First-principles data

rhombohedral ZnSnO3 in R32 by PBEsol => lowest zone-center optical phonon frequency (negative if imaginary) 99.05 cm-1
trigonal Zr3Si5C8 in P3m1 by SevenNet-l3i5 (machine-learned potential) => lowest zone-center optical phonon frequency (negative if imaginary) 15.82 cm-1
tetragonal AlPO4 in I-4 by PBEsol => lowest zone-center optical phonon frequency (negative if imaginary) 116.6 cm-1, ⟨ε_∞⟩ 2.171, n_∞ (orientational average) 1.473, birefringence (n_e − n_o) 0.004; vs experiment: AlPO4 (P3221): electronic permittivity 2.35 (along c, optical value quoted from Weber's handbook); AlPO4 (berlinite): refractive index 1.529 (at 589 nm, single tabulated index)
Hf2V in P-6m2 by SevenNet-0 (machine-learned potential) => lowest zone-center optical phonon frequency (negative if imaginary) -79.11 cm-1
monoclinic TaNbTiSi6 in P2 by PET-OMat-S (machine-learned potential) => lowest zone-center optical phonon frequency (negative if imaginary) 120.2 cm-1
GeSiO4 in Cmmm, -1.5% biaxial strain in the (001) plane by PET-OMat-S (machine-learned potential) => lowest zone-center optical phonon frequency (negative if imaginary) 170.2 cm-1
4H-ZnS by Stillinger-Weber (force field) => lowest zone-center optical phonon frequency (negative if imaginary) 56.88 cm-1
trigonal InScO3 in P3m1 by PBE+D3(BJ) => lowest zone-center optical phonon frequency (negative if imaginary) 84.09 cm-1
cinnabar HgTe in P3121 by PBEsol => lowest zone-center optical phonon frequency (negative if imaginary) 20.83 cm-1
β-MgCl2 by PBEsol+D3(BJ) => lowest zone-center optical phonon frequency (negative if imaginary) 171.8 cm-1
delafossite LaCuO2 in R-3m by PBEsol => lowest zone-center optical phonon frequency (negative if imaginary) 113.2 cm-1
rhombohedral ZrRuN2 in R-3m, +3.6% shear strain between [0001] and [1-100] by BLYP => lowest zone-center optical phonon frequency (negative if imaginary) -43.07 cm-1